PW91 predicts that antiperovskite Mn3GaC (Pm-3m, cubic) (no spin) has a mean atomic volume of 10.9 Å³ per atom. When Mn3GaC (Pm-3m) is measured, the volume is 11.83 Å³/atom (diffraction). LDA gives ordered Sc0.8In0.2N (Immm, orthorhombic) a mean atomic volume of 11.2 Å³ per atom. PET-OMat-S (machine-learned potential) gives LaScAl2O6 (Imm2, orthorhombic) (+0.5% uniaxial strain along [001]) a mean atomic volume of 10.6 Å³ per atom. PBE gives PbAl2HfO6 (I-42m, tetragonal) an electron effective mass of 1.01 mₑ. r2SCAN predicts that AuPb2Ge2 (Aea2, orthorhombic) has a DOS within ~0.2 eV of EF of 0.426 states/eV per atom. PET-OMat-S (machine-learned potential) predicts that tetragonal WO3 (P4/ncc, tetragonal) (at 8 GPa) has a mean atomic volume of 13.2 Å³ per atom. Measurements on WO3 (P4/ncc) at ambient pressure find a volume of 13.74 Å³/atom (diffraction). optB88-vdW gives Co2Ni3Si10 (I4/mmm, tetragonal) (-4.5% biaxial strain in the (001) plane) a DOS within ~0.4 eV of EF of 0.226 states/eV per atom. revTPSS gives perovskite CdSnO3 (remark: doubtful: it includes the strain energy of another functional's geometry) a ΔE relative to R3m of -242.5 meV atom⁻¹. LDA (VWN) gives rock salt LiBr a calculated bandgap of 4.87 eV. Measurements on it find a band gap of 7.6 eV (NaCl structure). PBE gives ordered CdSe0.2Te0.8 (C2/m, monoclinic) an enthalpy of formation of -0.31 eV per atom. AM05 gives ZnPbO2 (P4mm, tetragonal) (on the lattice of ZnSnO2) a calculated bandgap of 1.15 eV. PBEsol predicts that LiCuO (Cmme, orthorhombic) has an electron effective mass of 0.46 mₑ. r2SCAN predicts that Hf3N2O3 (Cmcm, orthorhombic) (-2.25% uniaxial strain along [100]) has a mh* (harmonic average over directions) of 0.874 mₑ, a strain-induced change in total energy of 5.386 meV atom⁻¹ and a σ (uniaxial, tension positive) of -5.440 GPa. MACE-MPA-0 (machine-learned potential) predicts that AgZn3B (P6/mmm) (at 6 GPa) has a mean atomic volume of 13.4 Å³ per atom. PBEsol predicts that Pb2SiN4 (Pm, monoclinic) has an enthalpy of formation of 0.52 eV per atom. PBE predicts that β-FeB (+1.2% biaxial strain in the (001) plane) has a net spin moment of 0.59 Bohr magnetons per atom. In the lab, unstrained FeB (FeB type, Pnma) shows a saturation moment per atom of 0.56 μB (bulk magnetic measurements).